Q: What does r2SCAN meta-GGA give for Li as a dilute alloying solute in Ga1 N1 Ta2 [P63/mmc]?
A: The E_sol(Li) is -0.71 eV, the enthalpy of solution of Li at saturation is 0.00 eV and the Li-induced volume change per dopant atom is -2.6 Å³.

Task: estimate the G0W0 from r²SCAN result for O8 Pb6 Si1 [F-43m].
Answer: computed E_g^G₀W₀ 3.61 eV

Task: estimate the r2SCAN meta-GGA result for ordered Ta0.625Nb0.375(103) [P4/mmm].
Answer: specific surface energy 2.51 J m-2

Q: What does r²SCAN+rVV10 give for the (210) surface of Cd7ZnTe8 [F-43m]?
A: The specific surface energy is 0.57 J m-2.

Task: estimate the r2SCAN meta-GGA result for Ca3 Ge4 Ni4(100) [Immm] (no spin).
Answer: specific surface energy 1.16 J m-2

Task: estimate the r2SCAN meta-GGA result for the (100) surface of LaNiGa [P21/c] (no spin).
Answer: work function φ 2.92 eV

Q: What does HSE06, on the structure from r²SCAN give for Be2 N3 P1 [Cmc21]?
A: The ion-clamped dielectric constant from the HSE06 hybrid functional is 4.29.

Task: estimate the r²SCANh result for Mo8 O48 Pr1 Sc15 [Fmm2].
Answer: calculated density 4.60 g/cm^3 and energy relative to the most stable decomposition products 81 meV per atom

Task: estimate the r2SCAN meta-GGA result for Ga5 Ho2 Rh3 [Ibam].
Answer: bulk modulus B_0 132 GPa

Task: estimate the r2SCAN meta-GGA result for Mn1 Ni1 P2 [Pmc21].
Answer: G 98 GPa and Young's modulus 218 GPa

Experimentally, ThTe (Pm-3m) has a bulk modulus of 102 GPa (high-pressure X-ray diffraction).
Task: estimate the r²SCAN+rVV10 result for B2 ThTe.
Answer: bulk modulus B_0 91 GPa

Task: estimate the r²SCAN+rVV10 result for Li1 O4 Sc3(105) [I4/mmm].
Answer: specific surface energy 1.68 J m-2